{"formula": "rock-salt InN", "sg": "Fm-3m", "case": "on the lattice of ScN", "xc": "DFT (PBEsol)", "calculated Eg^dir [eV]": 2.049, "experimental value": "unstrained InN (P63mc): band gap = 0.7 eV (photoluminescence)"}